With rigid-ion Morse (force field), we obtain for scandium orthoaluminate (ScAlO₃) in No. 161 a V/N of 10 Å³/atom. Experiment gives ScAlO3 (Pnma) a volume of 9.30 Å³/atom (293 K, diffraction). Calculations on FeSb2 in I4/mcm with r2SCAN yield a DOS near EF (about ±0.2 eV) of 0.563 states/eV per atom and a largest on-site spin moment of 2.384 Bohr magnetons. With PBE+D3(BJ), we obtain for CdSn₂ZnO₄ in No. 129 (remark: doubtful) an electron band mass of 0.50 m0. With PBE+D3(BJ), we obtain for AgTi₃Se₆ in No. 164 an E_form of -1.0 eV/atom.